First-principles data

Al4Te2SeS in P3m1, at 8 GPa by PBE+D3(BJ) (remark: without LO-TO splitting) => highest optical phonon frequency at Γ 508 cm-1
PtNi₃Ge₂Si₂ in Pm by PET-OMat-S (machine-learned potential) => atomic volume 13.7 Å3/atom
HfMoSi in F-43m by DFT-PBE => ρ 8.623 g cm⁻³, avg. NN distance rNN 2.665 angstrom, a-axis lattice constant 6.154 angstrom, mean distance d_avg of the 8 nearest atoms from the Mo site 2.665 angstrom
anti-bixbyite Mg₃P₂ by HSE06@PBE => calculated band gap 2.29 eV; vs experiment: band gap 1.6 eV (approximate value)
Pd₆GeSi₂ in P-6, ε = +2% along [0001], all other strain components zero by DFT (r2SCAN) => avg. NN distance rNN 2.490 angstrom, distance from palladium to the closest atom in its first coordination shell 2.437 angstrom, maximum distance from Pd to its first-shell neighbors 2.961 angstrom
Ga₃PO₇ in R3m, (0001)-plane biaxial strain: +1% by DFT-PBE => atomic volume 11.7 Å3/atom; vs experiment: unstrained Ga3PO7 (R3m): volume 11.06 Å³/atom (293 K, diffraction)
HfPt₃Se₈ in C2/m by r²SCAN+rVV10 => calculated direct band gap 0.968 eV
SrCaZr₂O₆ in P4/mmm by DFT-PBE => atomic volume 14.4 Å3/atom
rock-salt NaF by SCAN => atomic volume 12.1 Å3/atom; vs experiment: volume 12.44 Å³/atom (303 K, diffraction)
Ti2IrCo2Al in Amm2, -0.75% biaxial strain in the (100) plane by DFT-PBEsol => atomic volume 13.0 Å3/atom
GeSi₂N₄ in R3m, at 8 GPa by GFN1-xTB (tight binding) (remark: doubtful) => orientationally averaged effective hole mass (harmonic average) 3.037 m_0
GaAs in P6₃/mmc by DFT-PBE => bulk modulus B0 71 GPa; vs experiment: GaAs (F-43m): bulk modulus 74.8 GPa (single crystal, 300 K, from single-crystal elastic constants)
Mg₂PBr in R3m, (11-20)-plane biaxial strain: -3% by GLLB-SC (remark: doubtful) => orientationally averaged effective hole mass (harmonic average) 0.554 m_0
Ga4PAsSb2 in R3m by DFT-PBEsol => atomic volume 24.9 Å3/atom
calcite-type NiCO₃, +1% (0001) biaxial strain, out-of-plane dimension fixed by DFT-PBEsol => calculated band gap 1.45 eV
HfCo₂PdSi₄ in Pm, (010)-plane biaxial strain: -1.5% by SevenNet-0 (machine-learned potential) => strain energy 2.335 meV atom⁻¹, average in-plane stress (σxx + σyy)/2 (tensile > 0) -1.740 GPa
HfSiO4 in Ima2 by DFT-PBE => average electron effective mass 0.80 m_0
In₃GaTe₂S₂ in P3m1, (0001)-plane biaxial strain: -0.75% by PBE+D3(BJ) => average electron effective mass 0.10 m_0
Hf₂Nb₂CN₃ in Pm by DFT-PBEsol => DOS within ~0.2 eV of EF 0.314 states/eV per atom
Au in Im-3m by DFT-PBEsol => ρ 18.90 g cm⁻³, avg. NN distance rNN 2.822 angstrom, a-axis lattice constant 3.259 angstrom, mean distance d_avg of the 8 nearest atoms from the Au site 2.822 angstrom; vs experiment: Au (fc cubic, Fm-3m): density 19.3 g/cm³ (293 K)
MgZn5O6 in P31m, +2% biaxial strain in the (10-10) plane by PET-OMAD-S (machine-learned potential) => atomic volume 12.0 Å3/atom
rock-salt HfC in Fm-3m, -0.8% biaxial strain in the (001) plane by DFT-PBE => atomic volume 12.4 Å3/atom
LiPb2LaTi4O12 in I4/mmm by AM05 (remark: doubtful: it includes the strain energy of another functional's geometry) => ΔEf -2.74 eV/atom
CaGe6N8 in Imm2 by PET-MAD-S 1.6 (machine-learned potential) => lowest optical phonon frequency at Γ (imaginary shown as negative) 52.05 cm-1